DFT results

Task: estimate the HSE result for Rb₂K₂CdBi₂ (space group R-3m) ((10-10) in-plane biaxial strain of -1%).
Answer: calculated Eg^dir 0.975 eV

Task: estimate the PBEsol+DMFT result for CoPtNi₄ (space group C2/m).
Answer: largest screened d-shell local moment in the paramagnetic phase 1.375 μB, max. d-shell μ_inst 1.794 μB and mass enhancement m*/m 2.560

Task: estimate the GGA-PBEsol result for NaAsF4 (space group Pmn21).
Answer: electron band mass 1.12 m_0

Q: What does DD-PBE0 give for ordered Mg₀.₅Hg₀.₂₅Cd₀.₂₅Te (space group P3m1)?
A: The calculated Eg^dir is 1.187 eV.

Q: What does HISS give for TaNbCo4 (space group P-3m1)?
A: The N(E) within ~0.4 eV of EF is 0.379 states/eV per atom, the spin polarization ratio near the Fermi energy is 14.58 % and the maximum spin magnetic moment on a single atom is 2.169 μB.

Task: estimate the LDA+SOC result for magnesiocoulsonite (MgV₂O₄) (remark: not the ground state).
Answer: N(E) within ~0.4 eV of EF 0.705 states/eV per atom, maximum spin magnetic moment on a single atom 1.412 μB and largest single-atom μ_orb (magnitude) 0.034 μB
As measured, it has an ordered moment of 0.47 μB (for V, the component along c, at a low temperature, by neutron diffraction, on a single crystal).

Q: What does DFT-LDA give for Ba₂Fe₂OSe₂F₂ (space group I4/mmm)?
A: The N(E) within ~0.2 eV of EF is 0.536 states/eV per atom, the spin polarization ratio near the Fermi energy is -57.42 % and the maximum spin magnetic moment on a single atom is 3.339 μB.

Q: What does HSE give for zinc monoselenide (space group P6₃mc)?
A: The electron band mass is 0.13 m_0.
Experimentally, ZnSe (phase not stated) has an electron mass of 0.16 m_e (4.2 K, photoluminescence).

Task: estimate the GGA-PBEsol result for Ti₂CoSi₂ (space group P4/mbm) (remark: without LO-TO splitting).
Answer: highest Γ-point phonon frequency 481 cm-1

Task: estimate the r²SCAN result for 21H-SiC (space group P3m1) (-3% biaxial strain in the (0001) plane).
Answer: calculated energy band gap 1.79 eV
Experiment gives unstrained SiC (phase not stated) a band gap of 2.86 eV (298 K, one of two polymorphs).

Q: What does GGA-PBEsol give for Pb₂BiTaO₆ (space group P4/mmm)?
A: The N(E) within ~0.2 eV of EF is 0.196 states/eV per atom.

Task: estimate the r²SCAN result for Ga4BPAs4 (space group Imm2).
Answer: direction-averaged hole mass mh (harmonic mean) 0.160 m_0

Q: What does r²SCAN give for CaLaGaSi (space group Amm2)?
A: The bulk modulus K is 56 GPa.

Q: What does PET-OMat-S (machine-learned potential) give for CaRuC (space group P4/nmm) (remark: without LO-TO splitting)?
A: The highest Γ-point phonon frequency is 481 cm-1.

Task: estimate the r²SCAN result for Ir₂Co₅Ni₃ (space group P3m1).
Answer: volume per atom 11.7 Å^3/atom

Task: estimate the GGA-PBEsol result for elemental silicon (space group I4/mmm).
Answer: volume per atom 14.2 Å^3/atom
In the lab, Si (Fd-3m) shows a volume of 20.02 Å³/atom (diffraction).